DFT results

Q: What does WC give for the (11-20) facet of Ti3NbN4 in R-3m, #166 (slab thickness = 4.5 Å)?
A: The work function is 3.19 eV.

Q: What does LDA give for a neutral Sn interstitial in Si3Ge2Sn in P3m1 (under +1% of biaxial strain in the (0001) plane (on the ordered crystal's own axes), 24-atom cell, from the pure elements) (remark: doubtful: it includes the strain energy of another functional's geometry)?
A: The ΔEf is 2.98 eV.

Q: What does LAK give for L10 NiPt?
A: The N(E) within ~0.4 eV of EF is 0.853 states/eV per atom, the spin polarisation in the vicinity of the Fermi level is -65.59 % and the largest local magnetic moment (spin contribution) is 1.078 μ_B.
When Ni0.5Pt0.5 (alloy, Fm-3m) is measured, the ordered moment is 0.28 μB (for Ni, magnetic diffuse neutron scattering).

Q: What does PBEsol give for Pt4RuIrNi2Si8 in Cm, #8?
A: The average distance from Ir to its 10 nearest neighbors is 2.594 Å and the average distance from Ru to its 10 nearest neighbors is 2.579 Å.

Task: estimate the HSEsol result for Bi_Se (next to 3 Mo) in WMo3S5Se3 in Pm, #6 (1 out of 6) (remark: doubtful).
Answer: net magnetic moment of the simulation cell (spin only) 0.500 μ_B and largest local magnetic moment (spin contribution) 0.097 μ_B

Q: What does PBE give for the (10-10) surface of CsCdBr3 in P63/mmc (13.2 Å film)?
A: The electron affinity is 2.81 eV.

Task: estimate the r2SCAN result for TaRu in R-3m, #166.
Answer: N(E) within ~0.2 eV of EF 1.094 states/eV per atom and average Fermi velocity 4.365 10⁵ m/s

Task: estimate the PBE result for the (010) facet of BeCd2SSe2 in Imm2, #44 (slab thickness = 18.4 Å).
Answer: ionization potential (IP) 5.41 eV

Task: estimate the PBE result for P_As in pyrite-type PdAs2 (1 out of 16).
Answer: ΔE_sub 0.00 eV

Task: estimate the BLYP+D3 result for the (001) facet of CsSbO2 in C2/c, #15 (slab thickness = 4.7 Å).
Answer: electron affinity 1.47 eV

Q: What does r2SCAN+D3(BJ) give for a sheet of SnSSe in C2/m (2 layers)?
A: The cleavage energy Ecl is 0.30 J m⁻².

Q: What does PBE give for neutral Bi_i in Sc2BiFeO6 in R3, #146 (simulation box of 40 atoms)?
A: The computed HOMO-LUMO gap is 0.063 eV and the computed maximum bandgap in the neighbourhood of the Fermi energy is 0.254 eV.

Task: estimate the PBEsol result for Pd4Se3S5 in R3 (remark: doubtful: it includes the strain energy of another functional's geometry).
Answer: alloy formation enthalpy from the Pa-3 parent compounds PdSe2 and PdS2 24.25 meV atom⁻¹

Q: What does r2SCAN give for an ultrathin sheet of BiSbSeTe2 in R3m, #160 (number of layers: 3)?
A: The average electron effective mass is 0.10 m0.

Q: What does HSE06+D4 give for Hg2ZnS2Se in P3m1, #156?
A: The computed VBM–CBM gap is 0.43 eV.

Task: estimate the LDA result for an ultrathin sheet of ZrTiTe4 in P2/m, #10 (thickness 1 layer) (remark: doubtful: it includes the strain energy of another functional's geometry).
Answer: formation energy per atom -0.70 eV atom⁻¹

Q: What does PET-OMat-S (machine-learned potential) give for a neutral native vanadium interstitial in ZrVSe4 in Pc, #7 (24-site supercell, all Δμ = 0 relative to the elemental phases)?
A: The ΔEf is -0.77 eV.

Q: What does PBE+D3 give for Cu_Hg (next to 3 Se and 1 Te) in Hg2SeTe in R3m, #160 (1 out of 14) (remark: doubtful: it includes the strain energy of another functional's geometry)?
A: The ΔE_sub is 0.37 eV.

Q: What does r2SCAN give for Zn_In (site 2 of 3) in In3GaP3As in Cm, #8 (1 out of 12)?
A: The computed maximum bandgap in the neighbourhood of the Fermi energy is 0.910 eV and the computed HOMO-LUMO gap is 0.000 eV.

Q: What does PBE give for neutral Al_Co in Co4Al3Fe in Im-3m, #229 (simulation box of 32 atoms) (remark: doubtful: the average over energy may be far from the value at the Fermi level itself, and can even change the other way)?
A: The N(E) within ~0.4 eV of EF is 0.467 states/eV per atom and the spin polarisation in the vicinity of the Fermi level is 22.44 %.

Task: estimate the LDA result for the (11-20) facet of NbWCN in P3m1, #156 (slab thickness = 7.3 Å).
Answer: work function 4.22 eV

Task: estimate the PBE result for HfPbGeSiO8 in P-1, #2.
Answer: volume per atom 11.3 Å³ per atom

Task: estimate the r2SCAN result for Al4As3P in P-43m, #215.
Answer: average electron effective mass 0.30 m0

Q: What does LAK give for Hf2V2TiN5 in Immm, #71?
A: The N(E) within ~0.4 eV of EF is 0.575 states/eV per atom.